First-principles data

Within v2-sregTM, trigonal Sc2CF2 in #164 (remark: doubtful) is found to have a harmonic mean of the directional hole effective masses of 1.042 m₀.
Within DFT-HSE06, hexagonal MnAgGa in #194 (in the unit cell of MnCuGa) is found to have a total magnetic moment per atom of 1.34 μB per atom.
tetragonal SrCo2Sn2 in #139 was studied in DFT-HSE06, where its lowest zone-centre optic mode frequency (negative when imaginary) equals 103.1 cm⁻¹.
Within rev-vdW-DF2, Sc2CuAl in Amm2 is found to have a density of electronic states g(E) within roughly 0.2 eV on either side of the Fermi level of 0.953 states/eV per atom and a mean carrier speed at the Fermi energy of 2.579 10⁵ m/s.
rhombohedral CsPbBr3 in #167 (+3% (0001) biaxial strain) was studied in DFT (LDA) (remark: doubtful: it relaxed to a cell whose proportions differ from the given one's by over 8%; without LO-TO splitting), where its top zone-centre optical mode equals 160 cm⁻¹.
Within PET-OMat-S (machine-learned potential), LiCa2PSe in P4/mmm (-4.5% biaxial strain in the (001) plane) is found to have an energy relative to the unstrained structure of 45.47 meV per atom and an avg. in-plane stress (+ = tension) of -6.760 GPa.
Experimentally, GaS (3-layer polytype, R-3m) has a band gap of 2.55 eV (film, room-temperature photoluminescence). Within DD-RSH-CAM, rhombohedral GaS in #166 is found to have a theoretical Eg (direct) of 3.099 eV.
Y3PdAg2 in P-3m1 was studied in DFT-PBEsol, where its lowest zone-centre optic mode frequency (negative when imaginary) equals 43.77 cm⁻¹.
Experimentally, unstrained Cu2HgGeS4 (high-temperature orthorhombic, Pmn21) has a band gap of 1.6 eV. stannite Cu2HgGeS4 in #121 (+1% (110) biaxial strain) was studied in PBE0, where its theoretical bandgap equals 1.75 eV.
rhombohedral ScInSb2Te6 in #160 (in the unit cell of ScBiSb2Te6) was studied in rVV10, where its density of electronic states g(E) within roughly 0.2 eV on either side of the Fermi level equals 0.251 states/eV per atom.
Within DFT-r2SCAN, tetragonal Y3Au2Zn in #123 is found to have a ρ0λ along c of 15.64 10⁻¹⁶ Ω m².
monoclinic KNa2Sc3Se6 in #8 was studied in DFT-r2SCAN, where its average volume per atom equals 24.5 Å^3/atom.